Calculated properties

BeMnAl2O6 in #33 by hybrid DFT (HSE06) → average volume per atom 8.4 Å^3/atom
Na2MgPb in P4/nmm by DFT (r2SCAN) → average volume per atom 25.3 Å^3/atom; vs lab value: Na2MgPb (P63/mmc): volume 28.75 Å³/atom (293 K, diffraction)
Sc2HfN in #156 by DFT (r2SCAN) → average volume per atom 17.2 Å^3/atom
Sc2WNiOs4B2 in P4/mbm by DFT (r2SCAN) → average volume per atom 13.2 Å^3/atom
fluorite ThO2 by DFT (r2SCAN) → average volume per atom 14.7 Å^3/atom; vs lab value: volume 14.63 Å³/atom (diffraction)
Ba3Ca4Gd3Lu3NiTe12 in #146 by DFT (r2SCAN) → average volume per atom 33.6 Å^3/atom
K2LiTi5O12 in #1 by r2SCAN+U → average volume per atom 13.2 Å^3/atom
Ga2SiO5 in #36 by DFT (r2SCAN) → average volume per atom 13.5 Å^3/atom